First-principles data

Compound	Symmetry	System	Functional	Remark	Volume per atom [A^3/atom]	measured
Ba3S2Te	P-3m1	-	PBEsol	-	34.9	-
AuSi	No. 62	-	r²SCAN	-	18.8	-
Ba3SeTe2	Immm	-	PET-MAD-S 1.6 (machine-learned potential)	-	41.1	-
Al₃BN₂P₂	No. 115	+1.6% isotropic strain within the (001) plane	HISS	-	12.9	-
RhPt₂Sn	No. 123	-2.4% [110] uniaxial strain	PBEsol	-	15.5	-
WTiSi3C5	P3m1	-	SevenNet-l3i5 (machine-learned potential)	-	11.5	-
CsInO2	R-3m	-	r2SCAN+D4	-	16.9	-
CoAl2	Fm-3m	-	optB88-vdW	-	15.0	-
YAlF₆	No. 225	-1.5% isotropic strain within the (001) plane	r²SCAN	-	15.3	-
Ga₂B₄As₃Sb₃	No. 156	-1% isotropic strain within the (0001) plane	HSE06	-	18.4	-
Ba4Pt2ZnCuSb4	Imm2	-2% uniaxial strain along [001]	PET-OMat-S (machine-learned potential)	-	30.6	-
Ba₂Sr₃Pd	No. 12	-	HSE06	-	52.0	-
In₈P₇As	No. 216	-	PBEsol	-	25.7	-
Na₃LuF₆	No. 146	-	WC	-	14.7	-
Ti4Si3Ge	Cmmm	-	PET-MAD-S 1.6 (machine-learned potential)	-	14.8	-
RhPdZnGa	No. 216	-	r2SCAN+rVV10	-	13.6	-
GaO (gallium monoxide)	No. 71	-	GFN1-xTB (tight binding)	doubtful: it relaxed to a cell whose proportions differ from the given one's by over 8%	14.6	-
TiIr	No. 221	-	HSE06	-	14.8	TiIr (P4/mmm): volume = 14.74 Å³/atom (diffraction)
Ni₅Al₃	No. 65	-	r²SCAN	-	11.3	-
SnGe₂C	No. 160	pressure: 4 GPa	HSEsol	-	18.1	-
Rb2ZrCl6	R-3	-	vdW-DF-cx	-	27.6	Rb2ZrCl6 (Fm-3m): volume = 29.29 Å³/atom (diffraction)
TiGe3	I4/mmm	-	PBEsol	-	16.5	-
Hg₂STe	No. 31	pressure: 1.5 GPa	PET-OMat-S (machine-learned potential)	-	30.5	-
W2VSi2Ge	Cmmm	-	MACE-MPA-0 (machine-learned potential)	-	14.5	-
zincite (zinc oxide)	-	-2% isotropic strain within the (101̄0) plane	LDA	-	11.3	unstrained ZnO (P63mc): volume = 11.80 Å³/atom (diffraction)
Y₆Zn₃Al₂Ga	No. 71	-	r²SCAN	-	23.0	-
Sc6AlGaSi4	C2/m	-1.6% biaxial strain in the (001) plane	r²SCAN	-	18.2	-
Sn₂GeSi₉	No. 156	+2.4% [0001] uniaxial strain	SevenNet-l3i5 (machine-learned potential)	-	23.3	-
Sc₈S₅O₇	No. 5	-	PBEsol	-	15.8	-
La₃CSn	No. 221	-	LDA	-	27.1	-
Ir₄P₄TeSe₃	No. 146	-	r²SCAN	-	17.1	-
half-Heusler HfPtGe	No. 216	+1.2% [001] uniaxial strain	HSE06	-	19.3	-